Calculated properties

Sn3GeSi2N8 (space group Pm), ε_biax = +1.5% in the (010) plane, all other strains zero; DFT (PBEsol); theoretical min. direct gap 0.943 eV
HfS2 (space group P-3m1), on the lattice of PtS2; DFT-LDA; min. optical phonon freq. at Γ (imag. as negative) 237.8 1/cm
IrRh2 (space group P-3m1); DFT (PBE); unit-cell edge length a 2.719 angstrom; c lattice constant 6.671 angstrom; crystallographic density Dx 15.48 g/cm3; mean nearest-neighbor separation 2.715 angstrom; minimum first-shell distance around Ir 2.715 angstrom; longest Ir bond length in the first coordination shell 2.719 angstrom
MgS2 (space group R-3m), initially C2/m; LDA (VWN) (remark: doubtful: it includes the strain energy of another functional's geometry); relative energy E_rel (reference: R-3m structure) 0.01 meV per atom
NaMnO2 (space group P-1), ε_biax = -3% in the (001) plane, all other strains zero; DFT (PBEsol); theoretical energy gap 1.03 eV
InGaS2 (space group P63mc), -1.5% biaxial strain in the (0001) plane; PBE0@PBE; theoretical energy gap 2.94 eV
AlTaO4 (space group P-4m2), at 12 GPa; DFT (PBE); V/N 9.5 Å³/atom [measured: AlTaO4 (C2/m) at ambient pressure: volume = 11.73 Å³/atom (diffraction)]
hexagonal LaBr3 (space group P63/m); DFT (PBE); unit-cell edge length a 8.140 angstrom; c lattice constant 4.498 angstrom; crystallographic density Dx 4.872 g/cm3; mean nearest-neighbor separation 3.103 angstrom [measured: a = 7.97, c = 4.51 Å (Y(OH)3 type), density = 5.1 g/cm³ (hexagonal, 298 K)]
Sc3GaN4 (space group P4/mmm); SevenNet-0 (machine-learned potential); Voigt–Reuss–Hill shear modulus 124.8 GPa; Hill-averaged Young's modulus 316.1 GPa; elastic constant C11 406.0 GPa; elastic constant C12 143.5 GPa; elastic constant C13 142.0 GPa; elastic constant C33 366.1 GPa
MgZn2Te3 (space group P3m1), 2 GPa; DFT (PBE) (remark: doubtful); theoretical energy gap 1.39 eV
Hf2Ti3C5 (space group R-3m); DFT (PBE); unit-cell edge length a 3.166 angstrom; c lattice constant 38.55 angstrom; crystallographic density Dx 8.344 g/cm3; mean nearest-neighbor separation 2.227 angstrom; minimum first-shell distance around C 2.203 angstrom; longest C bond length in the first coordination shell 2.283 angstrom
Sc4InB2N7 (space group Cm), ε_biax = +1% in the (001) plane, all other strains zero; DFT (PBE); mean nearest-neighbor separation 1.875 angstrom; minimum first-shell distance around B 1.380 angstrom; longest B bond length in the first coordination shell 1.418 angstrom